DFT-PBEsol predicts that the (112̄0) surface plane of LaHfGe₃ (lanthanum hafnium germanide) (P6₃/mmc) (d_slab = 12.8 Å) has a vacuum work function of 4.2 eV. When bulk CuGaSe2 (chalcopyrite, I-42d) is measured, the band gap is 1.7 eV (298 K). DFT-HSE06 predicts that the (110) surface plane of chalcopyrite CuGaSe₂ (d_slab = 7.9 Å) has a calculated VBM–CBM gap of 2.2 eV. DFT-HSE06 gives Pb6S5Se (Pmmm) a calculated largest gap near EF of 0.824 eV and a calculated E_LUMO − E_HOMO of 0.824 eV. DFT-PBEsol gives an isolated sheet of HgI₂ (mercury iodide) an electron affinity of 4.4 eV. DFT-PBEsol predicts that the (101̄0) surface plane of intermetallic NbMn₂ (P6₃/mmc) (d_slab = 12.4 Å) has a vacuum work function of 4.2 eV. DFT-PBEsol predicts that a neutral V_P center in Zr₅Sb₃P (P6₃/mcm) (36-atom cell, chemical potentials of the pure elements) has an energy of formation of 1.7 eV. SevenNet-0 (machine-learned potential) predicts that a neutral V_Y center (16-fold site) in intermetallic Y₃Fe₂Co₆Ni (C2/m) (36-atom cell, chemical potentials of the pure elements) has an energy of formation of 2.0 eV. mBEEF predicts that a Hf_Ta center in intermetallic TiTaMo₂ (P4/mmm) (site fraction 1/8) (remark: doubtful: it includes the strain energy of another functional's geometry) has a substitution energy E_sub of 0.6 eV. PET-OMat-S (machine-learned potential) predicts that the (101̄0) surface plane of Y₃RhGa₃Si₂ (yttrium rhodium gallium silicide) (P6̄2m) (d_slab = 11.8 Å) has a specific surface energy of 1.1 J/m2. DFT-PBEsol predicts that a Ru_Al center in Ti₅Al₂C₃ (titanium aluminum carbide) (R3̄m) (site fraction 1/8) has a substitution energy E_sub of 1.6 eV. DFT-r2SCAN gives a neutral V_Ca center (3-fold site) in Ca₂S (calcium sulfide) (R3̄m) (24 atoms/cell) an average outward movement of the atoms coordinating the defect site of 0.049 Å and a largest atomic shift in the host crystal of 0.117 Å. r²SCAN+rVV10 gives a neutral Ta-on-Mo antisite in TaMoS3Te (Imm2) (24-atom cell) (remark: doubtful: the cells may differ in a second way, such as a distortion that only some of them made, so their differences needn't come from the stated change) a DOS near EF (about ±0.4 eV) of 0.346 states/eV per atom. DFT (LDA) gives a neutral V_In center (next to 5 In) in intermetallic BaZnIn₆ (P4/mmm) (32 atoms/cell) a DOS near EF (about ±0.4 eV) of 0.327 states/eV per atom. r²SCAN+rVV10 gives intermetallic Co₈Ni₃ (C2/m) a DOS near EF (about ±0.4 eV) of 0.835 states/eV per atom, a spin polarization ratio near the Fermi energy of -68.75 % and a highest spin moment of any atom of 1.979 μB. HSE12s gives the (100) surface plane of ordered ZnS₀.₄Te₀.₆ (I4̄m2) (d_slab = 6.2 Å) (remark: doubtful: it includes the strain energy of another functional's geometry) a specific surface energy of 0.3 J/m2. DFT-PBEsol predicts that BaIrRhP₂ (barium iridium rhodium phosphide) (I4̄m2) has a DOS near EF (about ±0.2 eV) of 0.516 states/eV per atom, a GH of 57.48 GPa, a modulus of elasticity (Hill average) of 145.8 GPa, an elastic modulus C11 of 227.5 GPa, an elastic modulus C12 of 102.3 GPa and an elastic modulus C13 of 55.48 GPa. DFT-r2SCAN gives the (001) surface plane of SrP₂ (strontium phosphide) (P2₁/c) (d_slab = 5.9 Å) a specific surface energy of 0.6 J/m2. DFT-r2SCAN gives a Nb_Ti center (site 1 of 3) in Ti₁₀Ga₆N (titanium gallium nitride) (P3̄1m) (site fraction 1/20) a DOS near EF (about ±0.4 eV) of 0.808 states/eV per atom. DFT-r2SCAN predicts that a thin (112̄0)-oriented layer of RbCrVCl₆ (rubidium chromium vanadium chloride) (about 9 Å thick, with bromine in place of the outermost chlorine) has a magnetic moment of 0.7 μ_B/atom. MACE-MPA-0 (machine-learned potential) gives intermetallic RhAg₈ (I4/mmm) a formation energy per atom of 0.1 eV/atom. DFT-PBEsol gives the (101̄0) surface plane of intermetallic Sc₄PdNi₂Zn (R3̄m) (d_slab = 6.5 Å) a specific surface energy of 1.6 J/m2. DFT-HSE06 gives the (0001) surface plane of intermetallic CrAl₃ (P6₃/mmc) (d_slab = 6.8 Å) a DOS near EF (about ±0.2 eV) of 0.311 states/eV per atom, a spin polarization ratio near the Fermi energy of -36.24 % and a highest spin moment of any atom of 3.702 μB. DFT-HSE06 predicts that the (0001) surface plane of MgNiO₃ (magnesium nickel oxide) (R3̄) (d_slab = 18.0 Å) (remark: doubtful: the cell may not be fully relaxed) has a calculated VBM–CBM gap of 2.7 eV. DFT-r2SCAN gives Cd substituting for Sn (site 2 of 5) in Y2Rh3Sn5 (Cmc21) (10% Cd) a DOS near EF (about ±0.4 eV) of 0.477 states/eV per atom. DFT-PBEsol predicts that the (112̄0) surface plane of MgCd₂Se₂Te (P3m1) (d_slab = 4.4 Å) has a calculated minimum vertical band gap of 2.267 eV. DFT-PBEsol predicts that Ca₂ScMoO₆ (calcium scandium molybdenum oxide) (C2/m) has a lattice parameter a of 9.483 Å, a cell parameter along the b axis of 5.558 Å, a length of lattice vector c of 5.535 Å and an angle between the a and c axes of the conventional cell of 125.1 degrees. r²SCAN+rVV10 predicts that a neutral V_Rb center (12-fold site) in Rb₅H₃Cl₂ (C2/m) (30-atom cell, chemical potentials of the pure elements) (remark: doubtful: it includes the strain energy of another functional's geometry) has an energy of formation of 3.3 eV. As measured, As (R-3m) has a volume of 21.33 Å³/atom (78 K, diffraction). DFT-HSE06 predicts that As (C2/m) has a V/N of 20 Å³ per atom. r²SCAN+D3(BJ) gives AuGaBrI₃ (P1) (remark: without LO-TO splitting) a highest phonon wavenumber at q = 0 (without LO–TO splitting) of 271 cm^-1. r²SCAN+D3(BJ)-ATM predicts that the (112̄0) surface plane of BaVRuO₆ (barium vanadium ruthenium oxide) (P312) (d_slab = 7.7 Å) (remark: not the ground state; doubtful: it includes the strain energy of another functional's geometry) has a specific surface energy of 0.5 J/m2. DFT-r2SCAN gives the (110) surface plane of intermetallic MgLa₃Al₂ (P4/mmm) (d_slab = 10.6 Å) a vacuum work function of 2.8 eV. DFT-HSE06 gives Ag₂Cd₂Ga₂TeSe₅ (P1) a mass density of 5.563 g cm⁻³, a ⟨dNN⟩ of 2.500 Å, a lattice parameter a of 7.344 Å, a cell parameter along the b axis of 7.360 Å, a length of lattice vector c of 7.474 Å and an average distance from Te to its 4 nearest neighbors of 2.744 Å.